Computed values

Pt2Se10Sn2Ti, atomically thin sheet by HSE12+SOC → E_vac − E_VBM 6.27 eV
CoPdTiZr, (110)-oriented film, ~8 Å thick, indexed on the ordered crystal's axes, outermost Co replaced by Ni by HSE06 → work function 3.79 eV
Ca2IrLa(100) surface [Pnma, No. 62], thickness t = 3.8 Å by HSE06 → work function 2.63 eV
dehydroxylated pyrophyllite (Al2Si4O11) [P-1], sheet, 2 layers by r2SCAN+rVV10 → E_vac − E_CBM 2.32 eV
Mo4Nb3W [P4/mmm, No. 123], neutral niobium vacancy defect (site 1 of 2), 32-atom supercell, elemental reference states by r2SCAN+SOC (remark: doubtful: it includes the strain energy of another functional's geometry) → energy of formation 4.91 eV
triclinic CuO4W, indium substitutional on tungsten, site fraction 1/4 by N12 (remark: not the ground state) → total spin moment ms of the cell 2.992 μ_B, largest local magnetic moment (spin contribution) 0.772 μ_B
orthorhombic CuGeO3, fluorine substitutional on oxygen (3-fold site), site fraction 1/18 by rVV10 (remark: not the ground state) → total spin moment ms of the cell 5 μ_B, largest local magnetic moment (spin contribution) 0.622 μ_B
BaLi4O4Sr [C2/m, No. 12] by PBEsol (remark: doubtful) → D_calc 4.131 g/cm^3, unit cell dimension a 13.00 Å, cell length b 3.538 Å, lattice parameter c 6.274 Å, average distance from Ba to its 6 nearest neighbors 2.630 Å
Al10NbW [P312, No. 149], mercury substitutional on aluminum (site 2 of 5), site fraction 1/40 by PBEsol → electronic density of states near the Fermi level (within about 0.4 eV) 0.411 states/eV per atom
Ca2NiN2 [I4/mmm], As substituting for N, 1 in 12 by r2SCAN → computed width of the largest electronic gap close to EF 0.534 eV, computed highest occupied to lowest unoccupied eigenvalue gap 0.534 eV
I2OY2 [C2/m, No. 12] by rev-vdW-DF2 → electronic density of states near the Fermi level (within about 0.4 eV) 0.527 states/eV per atom
HgS(100) surface [Pmn2_1, No. 31], thickness t = 9.6 Å by LDA → computed min. direct gap 0.241 eV; vs lab value: bulk HgS (P3221): band gap 2.0 eV
Ta2WC3 [I4/mmm], (001) surface, 6.6 Å film by HSE06 → computed band-gap energy 0.00 eV
Cl6LiNa2Sc [R3, No. 146], neutral chlorine vacancy defect (site 1 of 2), 40-atom supercell by r2SCAN → average outward relaxation of the first-neighbor shell around the defect 0.090 Å, maximum host-atom displacement Δr_max 0.230 Å
I6Mg2V [P-31m, No. 162] by r2SCAN (remark: doubtful: it includes the strain energy of another functional's geometry) → formation enthalpy -1.26 eV per atom
Mg3Si2 [P4/mbm], neutral Mg interstitial, 40-atom cell by HSE06 → electronic density of states near the Fermi level (within about 0.4 eV) 0.264 states/eV per atom
Ag6CsRbS2Te2 [Cm, No. 8] by HSE06 → D_calc 4.526 g/cm^3, ⟨dNN⟩ 2.668 Å, unit cell dimension a 17.24 Å, cell length b 6.052 Å, lattice parameter c 10.48 Å, cell angle beta (conventional cell) 127.3 deg
BaMnO7P2 [P-1, No. 2] by HSE06 → magnetic moment 0.45 μB per atom
SSe4Sn5(100) surface [I4/mmm, No. 139], thickness t = 6.3 Å by PBEsol (remark: doubtful) → work function 4.22 eV
Zn3SSeTe [Imm2] by PBEsol (remark: without LO-TO splitting) → top zone-centre optical mode 279 cm-1
CaGa2O4 [Fd-3m, No. 227], neutral interstitial hydrogen, 28-atom supercell by r2SCAN+D3(BJ) (remark: doubtful: the cells may differ in a second way, such as a distortion that only some of them made, so their differences needn't come from the stated change) → computed width of the largest electronic gap close to EF 2.909 eV, computed highest occupied to lowest unoccupied eigenvalue gap 0.000 eV
ORb2, (10-10)-oriented film, roughly 14 Å in thickness, outermost Rb sites occupied by Cs by HSE06 → computed band-gap energy 1.10 eV
Cu4La4O4SSe3 [P4mm, No. 99] by HSEsol+SOC → computed width of the largest electronic gap close to EF 2.639 eV, computed highest occupied to lowest unoccupied eigenvalue gap 2.639 eV
O5Ta2 [Cmmm, No. 65], neutral interstitial titanium, 28-atom supercell by PBEsol → computed width of the largest electronic gap close to EF 2.247 eV, computed highest occupied to lowest unoccupied eigenvalue gap 0.276 eV; vs lab value: undoped O5Ta2 (phase not stated): band gap 3.9 eV
AlB2-type YB2 [P6/mmm], Pt substituting for Y, 1 in 18 by PET-MAD-S 1.6 (machine-learned potential) → substitutional energy 2.69 eV
B12Ho(001) surface [Fm-3m, No. 225], thickness t = 7.4 Å by r2SCAN (remark: doubtful) → electronic density of states near the Fermi level (within about 0.2 eV) 0.322 states/eV per atom, spin polarization near the Fermi level -12.01 %
Nb2Se, tungsten substitutional on niobium (13-fold site) in a sheet, site fraction 1/16 by vdW-DF-cx (remark: doubtful) → work function 3.97 eV
BiHf6Pt [Pm-3, No. 200], neutral bismuth on the hafnium site, 32-atom supercell, elemental reference states by HSE06 (remark: doubtful: it includes the strain energy of another functional's geometry) → energy of formation 0.82 eV
S6SnTiZr [R3, No. 146], atomically thin sheet, layer count 1 by HISS → E_vac − E_VBM 7.58 eV
MnSe4SiTl2 [I-42m, No. 121] by PBEsol+SOC (remark: not the ground state) → largest local magnetic moment (spin contribution) 4.248 μ_B, largest orbital moment magnitude on any atom 0.012 μ_B
Al5In3P6Sb2 [Cm, No. 8] by r2SCAN+D4+SOC → electronic density of states near the Fermi level (within about 0.4 eV) 0.077 states/eV per atom
BiPd6Ta [P4/mmm, No. 123], neutral palladium vacancy defect (next to 8 Pd and 4 Ta), 32-atom supercell, elemental reference states by PBEsol → energy of formation 2.06 eV